We ran DFT (r2SCAN) on Mn2Fe2Al (space group I4/mmm) and found that its cell volume per atom is 13.0 Å³/atom.
When CdF2 (Fm-3m) is measured, the volume is 13.03 Å³/atom (diffraction). When CdF₂ (space group P6̄2m, hexagonal) is calculated with hybrid DFT (HSE06), the cell volume per atom is 12.0 Å³/atom.
We ran r²SCAN+rVV10 on Li₂Mo₃N₂S₄ (space group Cm, monoclinic) and found that its cell volume per atom is 14.0 Å³/atom.
When CaOSZn (space group P6₃mc, hexagonal) is calculated with DFT (r2SCAN), the cell volume per atom is 17.2 Å³/atom.